{"formula": "Mn2RuC6N6", "sg": "P-31m", "xc": "mTASK", "calculated minimum direct energy gap [eV]": 4.117}
{"formula": "In4Se3S", "sg": "P3m1", "xc": "HSE06@PBE", "calculated minimum direct energy gap [eV]": 1.115}
{"formula": "BaSrCa4O6", "sg": "C2/m", "xc": "GW (G0W0 from HSE06)", "calculated minimum direct energy gap [eV]": 5.362}
{"formula": "Mg2HgCdTe4", "sg": "P3m1", "xc": "DD-PBE0", "calculated minimum direct energy gap [eV]": 1.187}
{"formula": "MgTe", "sg": "P42/mnm", "case": "-0.5% uniaxial strain along [100]", "xc": "r2SCAN+SOC", "calculated minimum direct energy gap [eV]": 2.884, "experimental value": "unstrained MgTe (F-43m): band gap = 3.6 eV"}
{"formula": "Ca3SO6", "sg": "R-3", "case": "on the lattice of Ca3SeO6", "xc": "LAK", "calculated minimum direct energy gap [eV]": 4.206}
{"formula": "Cd2Ge3O8", "sg": "C2/m", "case": "-2.4% uniaxial strain along [100]", "xc": "HSE06", "calculated minimum direct energy gap [eV]": 3.685}
{"formula": "C4H8N10O8", "sg": "P-1", "case": "+1.6% biaxial strain in the (010) plane", "xc": "ωB97X", "calculated minimum direct energy gap [eV]": 8.704}
{"formula": "Ba2Bi2O5", "sg": "P2_1/c", "case": "at 4.5 GPa", "xc": "r2SCAN", "calculated minimum direct energy gap [eV]": 2.298}
{"formula": "Hf2N2O", "sg": "C2/m", "xc": "r2SCAN", "calculated minimum direct energy gap [eV]": 2.693}
{"formula": "Cu2BiAlSe4", "sg": "I-42m", "case": "on the lattice of Cu2TlAlSe4", "xc": "HSE06", "calculated minimum direct energy gap [eV]": 1.587}
{"formula": "C4H12I4N2", "sg": "P-1", "case": "at 3 GPa", "xc": "r2SCAN", "calculated minimum direct energy gap [eV]": 1.946}